Calculations on a Cs$_2$SnBr$_2$I$_4$(110) slab [Imm2, #44] (19.8 Å slab) with HSE06@PBE yield a theoretical band gap of 1.2 eV. In the lab, Cs2SnBr2I4 (alloy, Fm-3m) shows an optical gap of 1.4 eV (film, UV-vis-NIR absorption edge).

Calculations on a 2D slab of CdCl2-type NiCl$_2$ (4-layer stack) with DFT-LDA yield a cleavage energy of 0.2 J/m².

With DFT (PBEsol), we obtain for Ti2V2SiGe3 [Fmm2] a density of 6.331 g/cm³, a mean distance to the nearest neighbour of 2.613 Å, a lattice constant a of 5.751 Å, a lattice constant b of 8.144 Å, a lattice constant c of 9.936 Å and a mean distance from Ge to its 12 nearest neighbours of 2.752 Å.

With SevenNet-0 (machine-learned potential), we obtain for ordered In$_{0.8}$Ga$_{0.2}$As [Imm2, #44] (remark: without LO-TO splitting) a highest zone-center phonon frequency of 215 cm⁻¹. Experimentally, In0.8Ga0.2As (alloy, F-43m) has a highest zone-centre phonon of 250 cm⁻¹ (far-infrared reflectivity).

With DFT (PBEsol), we obtain for a neutral N interstitial in Co [Fm-3m] (27-atom cell, from the pure elements) a formation energy of -0.1 eV.

Calculations on a neutral Nb vacancy (next to 2 C and 4 N) in Ta2Nb3CN4 [Cm] (30-atom cell, from the pure elements) with DFT (PBEsol) yield a formation energy of 4.1 eV.

With DFT (PBE), we obtain for LiZnSb (lithium zinc antimonide) [Pmmn, #59] (+0.5% biaxial strain in the (100) plane) a density of states within about 0.4 eV of the Fermi level of 0.102 states/eV per atom.

With r2SCAN meta-GGA, we obtain for the (110) surface of C [Fd-3m] (18.9 Å film, hydrogen-capped) an electron affinity of 0.6 eV.